DFT results

As measured, bulk In3PAs2 (alloy, F-43m) has a band gap of 0.7 eV (0 K, transmission edge and photoluminescence). At the HSEsol level, the (11-20) facet of trigonal In3PAs2 (P3m1) (film 6.4 angstroms in thickness) shows a computed smallest valence-to-conduction band gap at the same k-point of 1.354 eV.
At the DFT-PBE level, the (100) surface of Na5SrCaP3 (I-4m2) (5.0 Å film) shows a computed smallest valence-to-conduction band gap at the same k-point of 0.656 eV.
At the DFT-PBE level, the (11-20) facet of rhombohedral CdHgSSe (R3m) (film 8.5 angstroms in thickness) shows a computed smallest valence-to-conduction band gap at the same k-point of 1.028 eV.
According to DFT-PBE, the (11-20) surface of PbSnSeTe (R3m) (4.4 Å film) has a computed smallest valence-to-conduction band gap at the same k-point of 1.196 eV.
At the DFT-HSE06 level, the (100) surface of BaCdPF (P4/nmm) (8.7 Å film) shows a computed smallest valence-to-conduction band gap at the same k-point of 1.778 eV.
At the DFT-HSE06 level, AlBN2 (R3m) shows a computed smallest valence-to-conduction band gap at the same k-point of 5.320 eV.
According to DFT-HSE06, In2AlAs2Sb (P3m1) has a computed smallest valence-to-conduction band gap at the same k-point of 0.688 eV.
Experiment gives bulk InAs (zincblende, F-43m) a band gap of 0.36 eV (300 K, direct). At the HSE06+D3(BJ) level, the (110) facet of indium arsenide (film 6.6 angstroms in thickness) shows a computed smallest valence-to-conduction band gap at the same k-point of 1.433 eV.
According to optB88-vdW, a 2D sheet of monoclinic Bi3Sb3Se4Te5 (Cm) (2L) has a computed smallest valence-to-conduction band gap at the same k-point of 0.532 eV.
According to DFT-r2SCAN, the (100) facet of orthorhombic ordered SnS0.5Se0.5 (Pmn2_1) (film 6.2 angstroms in thickness) has a computed smallest valence-to-conduction band gap at the same k-point of 0.916 eV.
Experimentally, bulk Mg2Sn (Fm-3m) has a smallest direct gap of 1.2 eV. At the DFT (LDA) level, the (111) surface of antifluorite Mg2Sn (Fm-3m) (11.8 Å film) (remark: doubtful: the gap is so narrow that the bands may be crossed or inverted) shows a computed smallest valence-to-conduction band gap at the same k-point of 0.768 eV.
Measurements on MgSe (zincblende, F-43m) find a band gap of 4.0 eV. According to PBE+D3(BJ), wurtzite magnesium selenide (P6_3mc) has a computed smallest valence-to-conduction band gap at the same k-point of 2.672 eV.
Experimentally, CsH (Fm-3m) has a band gap of 4.4 eV (at zero pressure). According to DFT (LDA), the (110) surface of CsCl-type CsH (Pm-3m) (13.6 Å film) has a computed smallest valence-to-conduction band gap at the same k-point of 2.356 eV.
Experiment gives GaAl2N3 (alloy, P63mc) a band gap of 4.87 eV (film, optical transmittance and reflectance). At the HSE06@PBE level, trigonal GaAl2N3 (P3m1) shows a computed smallest valence-to-conduction band gap at the same k-point of 4.343 eV.
In experiments on W0.75Mo0.25S2 (alloy, P63/mmc), the band gap is 2.27 eV (1 layer, 300 K, scanning tunnelling spectroscopy). At the DFT-HSE06 level, a 2D sheet of monoclinic ordered W0.75Mo0.25S2 (Cm) (1-layer) shows a computed smallest valence-to-conduction band gap at the same k-point of 2.461 eV.
According to DFT-PBEsol, antifluorite lithium selenide (Fm-3m) has a computed smallest valence-to-conduction band gap at the same k-point of 3.349 eV.
At the HSE06@PBE level, a 2D sheet of rhombohedral ordered GaSe0.5S0.5 (R3m) (3L) shows a computed smallest valence-to-conduction band gap at the same k-point of 2.150 eV.
Experiment gives bulk InSe (P63/mmc) a band gap of 1.34 eV (12 K, photoluminescence). At the LDA (VWN) level, a 2D sheet of beta-indium monoselenide (1-layer) shows a computed smallest valence-to-conduction band gap at the same k-point of 1.518 eV.
According to HSE06@PBE, the (110) facet of orthorhombic MgZnHF3 (Cmcm) (film 13.5 angstroms in thickness) has a computed smallest valence-to-conduction band gap at the same k-point of 7.134 eV.
In experiments on bulk SiC (3C, F-43m), the smallest direct gap is 6.0 eV (298 K). According to HSE06@PBE, the (10-10) facet of 2H-silicon carbide (P6_3mc) (8.0 Å layer with hydrogen surface passivation) has a computed smallest valence-to-conduction band gap at the same k-point of 4.184 eV.
At the DFT (LDA) level, the (110) facet of thortveitite (scandium disilicate) (C2/m) (film 15.2 angstroms in thickness) shows a computed smallest valence-to-conduction band gap at the same k-point of 4.075 eV.
When PbTe (Fm-3m) is measured, the smallest direct gap is 0.32 eV (rocksalt, 300 K). At the RPBE level, cubic lead telluride (Fm-3m) shows a computed smallest valence-to-conduction band gap at the same k-point of 0.758 eV.
Experiment gives bulk PbI2 (4-layer polytype, P63mc) a band gap of 2.54 eV (1.5 K). At the HSE06@PBE level, a sheet of PbI2 (P63mc) (3 layers) shows a computed smallest valence-to-conduction band gap at the same k-point of 2.964 eV.
According to DFT (LDA), cubic VCoSi (F-43m) has a computed smallest valence-to-conduction band gap at the same k-point of 0.939 eV.
At the HSE06@PBE level, a sheet of Mo2S3Se (C2/m) (1 layer) shows a computed smallest valence-to-conduction band gap at the same k-point of 2.122 eV.
At the HSE06@PBE level, the (100) facet of tetragonal Ga3P2As (I-4m2) (film 7.8 angstroms in thickness) shows a computed smallest valence-to-conduction band gap at the same k-point of 2.315 eV.
At the DFT (LDA) level, a (110) film of ZnS (about 10 Å thick, with Se for the outermost S) shows a computed smallest valence-to-conduction band gap at the same k-point of 1.980 eV.
Experiment gives InTe (P63/mmc) a band gap of 1.8 eV (film, 2 layers, scanning tunnelling spectroscopy). At the PBE+D3(BJ) level, InTe (P63/mmc) shows a computed smallest valence-to-conduction band gap at the same k-point of 0.293 eV.
According to HSEsol, the (11-20) surface of MgZn4S5 (R3m) (7.8 Å film) has a computed smallest valence-to-conduction band gap at the same k-point of 3.797 eV.
In the lab, bulk Ga2O3 (α (corundum), R-3c) shows a smallest direct gap of 5.3 eV. According to HSE06@PBE, the (0001) surface of alpha-Ga2O3 (R-3c) (9.0 Å film) has a computed smallest valence-to-conduction band gap at the same k-point of 4.678 eV.
According to PBE0@PBE, the (010) facet of orthorhombic indium(I) iodide (Cmcm) (film 6.2 angstroms in thickness) has a computed smallest valence-to-conduction band gap at the same k-point of 3.297 eV.
Measurements on bulk AlAs (F-43m) find a smallest direct gap of 3.02 eV (298 K, at zone centre). According to DFT-HSE06, the (110) facet of aluminum arsenide (film 16.1 angstroms in thickness) has a computed smallest valence-to-conduction band gap at the same k-point of 2.275 eV.